Computed values

In the lab, CdI2 (CdI2 type, P-3m1) shows a bulk modulus of 18.04 GPa (298 K, isothermal, Hill average from single-crystal constants, Brillouin scattering).
Q: What does r²SCAN+rVV10 give for CdI2 in I-42d?
A: The bulk modulus is 12 GPa.

Task: estimate the HSEsol result for PbMg<sub>3</sub>Cd<sub>8</sub>Te<sub>12</sub> in P1.
Answer: net magnetization 0.00 Bohr magnetons per atom

Q: What does HSE06 give for ordered CdSe<sub>0.75</sub>S<sub>0.25</sub> in Pmn2<sub>1</sub>?
A: The calculated minimum direct energy gap is 1.68 eV and the calculated E<sub>g</sub>^SOC is 1.58 eV.

Q: What does r2SCAN give for CeCuGe<sub>2</sub>(110) in Cmcm?
A: The E<sub>vac</sub> − E<sub>F</sub> is 3.04 eV.

Task: estimate the r2SCAN result for the (013) surface of Na2NiCrF7 in Imma.
Answer: surface energy 0.75 J m-2

Task: estimate the r²SCAN+rVV10 result for Tl<sub>16</sub>Hg<sub>7</sub>NbTe<sub>16</sub> in P1.
Answer: net magnetization 0.00 Bohr magnetons per atom

Task: estimate the r²SCAN+rVV10 result for CrB-type SrGe.
Answer: specific surface energy of the easiest face in its most favourable termination 0.53 J m-2 and electron work function for the energetically most favorable surface orientation and termination 2.00 eV

Q: What does r²SCAN+rVV10 give for hexagonal Sb<sub>2</sub>Te in P-3m1?
A: The average surface energy γ<sub>avg</sub> of the Wulff particle is 0.35 J m-2, the area fraction of the dominant facet family in the Wulff shape is 46 %, the particle flatness (Wulff model) is 2.11, the equilibrium crystal shape (ECS) elongation is 1, the sphericity of the equilibrium crystal shape is 0.82 and the E<sub>form</sub> (5 nm NP) is 0.034 eV atom⁻¹.

Task: estimate the r²SCAN, against HSE06's band edges result for V on Ga's site in GaGeO3 in P-31m.
Answer: position of the defect's donor level below E<sub>CBM</sub> 2.09 eV, deepest defect level measured from the nearest band edge 1.83 eV, defect emission peak energy 1.39 eV and classical barrier for nonradiative carrier capture 0.68 eV

When AlP (F-43m) is measured, the electronic permittivity is 7.4 (cubic).
Task: estimate the r2SCAN result for zinc-blende AlP in F-43m.
Answer: optical dielectric constant calculated with r2SCAN 7.33

Experiment gives Ti5Si4 (P41212) a formation enthalpy of -683 kJ/mol (mass spectrometry).
Q: What does PBEsol give for Ti<sub>5</sub>Si<sub>4</sub> in P4<sub>1</sub>2<sub>1</sub>2?
A: The heat of formation is -0.86 eV atom⁻¹.

Q: What does r²SCAN+rVV10 give for kesterite-type Cu<sub>2</sub>ZnSiTe<sub>4</sub>(100)?
A: The surface energy is 0.72 J m-2.

Q: What does HSE06, with the vacuum from r²SCAN give for the (001) surface of Ba3Er2O5Br2 in I4/mmm (remark: 4f levels left out)?
A: The electron affinity χ calculated with HSE06 is 1.71 eV and the ionisation energy (IE) of the most stable crystal face calculated with HSE06 is 6.92 eV.

Q: What does PBE0 give for Ga<sub>15</sub>CrSi<sub>16</sub>O<sub>48</sub> in Cm?
A: The mass density is 4.20 g/cc and the signed distance to the hull of all other phases (positive above) is 91 meV atom⁻¹.

Measurements on MgNb2O6 (Pbcn) find a volume of 11.31 Å³/atom (diffraction).
Q: What does r2SCAN give for MgNb<sub>2</sub>O<sub>6</sub> in P4<sub>2</sub>/mnm?
A: The atomic volume is 11.4 Å3/atom.

Task: estimate the r2SCAN result for TaNbV2Ni2 in Amm2.
Answer: bulk modulus 216 GPa

Task: estimate the r²SCAN+rVV10 result for the (011) surface of KSCN in Pbcm.
Answer: surface energy 0.29 J m-2

Q: What does an optimally tuned hybrid (PBE-based) give for kesterite Ag<sub>2</sub>ZnSnTe<sub>4</sub>?
A: The tuned short-range exact-exchange admixture is 30.6 % and the quadratic spread of the Wannier function used to tune the functional is 3.14 Å².

Task: estimate the r2SCAN result for La3AlSe6 in Cmc21.
Answer: atomic volume 29.6 Å3/atom

Task: estimate the r²SCAN+rVV10 result for Cd<sub>2</sub>BeTe<sub>3</sub> in Cmc2<sub>1</sub>.
Answer: hydrogenic donor ionization energy E<sub>D</sub> 20.1 meV, effective donor Bohr radius a<sub>D</sub> 35.9 Å and static dielectric constant for point-charge screening 10.0

Task: estimate the r2SCAN result for Tb<sub>2</sub>ZrAl<sub>9</sub>(112) in P4/mmm.
Answer: E<sub>vac</sub> − E<sub>F</sub> 3.98 eV

Task: estimate the r2SCAN result for Sc2W3Ge4 in Pnma.
Answer: equilibrium crystal shape (ECS) elongation 1, particle flatness (Wulff model) 1.033, area fraction of the dominant facet family in the Wulff shape 21 %, average surface energy γ<sub>avg</sub> of the Wulff particle 1.65 J m-2, E<sub>form</sub> (5 nm NP) -0.166 eV atom⁻¹ and sphericity of the equilibrium crystal shape 0.96

Q: What does r2SCAN give for LiPd(20-21) in P-6m2?
A: The surface energy is 1.19 J m-2.

Task: estimate the r²SCAN+rVV10 result for the (10-1) surface of Th4Ge3N2 in C2/m.
Answer: surface energy 1.30 J m-2